First-principles data

Al2SiS (space group I-42d) by TASK → effective mass of electrons 0.33 m0
tetragonal Ba2Sr3LaCa6 intermetallic (space group I4mm, #107) by optB88-vdW (remark: doubtful: the cell and its end members may not have kept one structure) → ΔH_mix relative to BaSr2Ca3 (P4/mmm) and BaLa2Ca3 (P4/mmm) 6.829 meV atom⁻¹
CaLuS2 (space group R-3m) by r2SCAN → density of states N(E) averaged over approximately E_F ± 0.2 eV 0.309 states/eV per atom, ⟨v_F⟩ 7.150 10⁵ m/s, isotropically averaged Drude plasma energy 4.967 eV, ab-plane unscreened plasma frequency 5.283 eV, c-axis unscreened plasma energy 4.265 eV, ⟨ρλ⟩ (orientational average) 16.28 10⁻¹⁶ Ω m²
LaGaOTe2 (space group Pca21), on the lattice of LaGaOSe2 by BEEF-vdW (remark: doubtful: the gap is so narrow that the bands may be crossed or inverted) → computed minimum direct energy gap 0.132 eV
tetragonal titanium tungsten silicide TiWSi (space group P4/nmm, #129) by PBEsol → mean atomic volume 15.4 Å³/atom
monoclinic ordered ZnTe0.5Se0.5 (space group Cm, #8), under biaxial strain of +0.8% in the (001) plane by DD-RSH-CAM+SOC → computed E_g 2.33 eV [lab value: unstrained ZnTe0.5Se0.5 (alloy, F-43m): band gap 2.12 eV]
orthorhombic Rb2H4SeSI2 (space group Pmm2, #25) by PBEsol → mean atomic volume 31.4 Å³/atom
LaS2 (space group C2/m) by PET-OMat-S (machine-learned potential) → mean atomic volume 26.0 Å³/atom [lab value: LaS2 (Pnma): volume 22.93 Å³/atom (diffraction)]
orthorhombic lanthanum copper germanide La3CuGe3 (space group Imm2, #44), under biaxial strain of -1% in the (001) plane by PBEsol → mean atomic volume 23.7 Å³/atom
orthorhombic aluminum niobium oxide AlNbO4 (space group Cmmm, #65), -3% axial strain in the [100] direction by MACE-MPA-0+D3(BJ) (machine-learned potential) → ΔE vs. the undeformed cell 15.26 meV atom⁻¹, uniaxial normal stress (compression negative) -15.88 GPa
MgGePN (space group I212121) by PBEsol → mean atomic volume 16.0 Å³/atom
wurtzite ZnTe (space group P63mc, #186), +4.5% strain along [0001], no Poisson relaxation by MACE-MPA-0 (machine-learned potential) → ΔE vs. the undeformed cell 15.12 meV atom⁻¹, uniaxial normal stress (compression negative) 3.405 GPa
rhombohedral ordered In0.6Ga0.4As0.2Sb0.8 (space group R3m, #160), -2.25% strain along [0001], no Poisson relaxation by HISS+SOC → computed E_g 0.31 eV
Ta2TiCo9 (space group P-3m1) by WC → density of states N(E) averaged over approximately E_F ± 0.4 eV 1.192 states/eV per atom
tetragonal MgFeGa intermetallic (space group I4mm, #107) by PBEsol+SOC (remark: not the ground state) → density of states N(E) averaged over approximately E_F ± 0.2 eV 0.826 states/eV per atom, highest spin magnetic moment among all atomic sites 0.642 μ_B, maximum absolute site-resolved orbital moment m_orb 0.014 μ_B
cubic ordered Ge0.125Si0.875C (space group F-43m, #216) by PET-OMAD-S (machine-learned potential) → H_V (empirical estimate) 25.58 GPa, polycrystalline longitudinal sound velocity 10.98 km/s, polycrystalline transverse sound velocity 6.860 km/s, Debye temperature from elastic constants 1026 K
Sr2ZnAs2 (space group P3m1) by PET-OMat-S (machine-learned potential) → elastic stiffness coefficient c44 11.04 GPa, ν_H 0.271, polycrystalline longitudinal sound velocity 3.522 km/s, polycrystalline transverse sound velocity 1.974 km/s, Debye temperature from elastic constants 210.2 K
trigonal Ga2AlBP4 (space group P3m1, #156), (10-10) biaxial strain, ε_∥ = +3%, ε_⊥ = 0 by GFN1-xTB (tight binding) (remark: without LO-TO splitting) → highest Γ-point phonon frequency 603 cm^-1
hexagonal TaIrNi intermetallic (space group P63/mmc, #194) by r2SCAN → E_f -0.51 eV/atom
tetragonal HfPt2Zn intermetallic (space group P4/mmm, #123) by HSEsol+SOC → computed E_g 0.00 eV
monoclinic MgCd2BeSSe3 (space group Pm, #6) by r2SCAN → effective mass of electrons 0.18 m0
orthorhombic ordered PbSe0.5S0.25Te0.25 (space group Cmmm, #65) by r2SCAN → E_f -0.63 eV/atom
triclinic BiSb3Nb4O16 (space group P1, #1) by r2SCAN+D3(BJ) (remark: doubtful: it includes the strain energy of another functional's geometry) → E_f -2.28 eV/atom
tetragonal Ta2Hf5 intermetallic (space group I4/mmm, #139) by PBEsol → mean atomic volume 20.5 Å³/atom